1. CH3F (P21/c): TASK me* 1.25 mₑ
2. Ba2IrPtIn4 (Amm2), +2% uniaxial strain along [010], other dimensions held: r2SCAN calculated electronic band gap 0.00 eV
3. Rh3Ni3Ag2Al8 (P4/mmm), on the lattice of Rh3Ni3Cu2Al8: PBEsol B0 215 GPa
4. ZnSe (R3m): optB88-vdW cell volume per atom 23.3 A^3/atom [observed: ZnSe (F-43m): volume = 22.55 Å³/atom (diffraction)]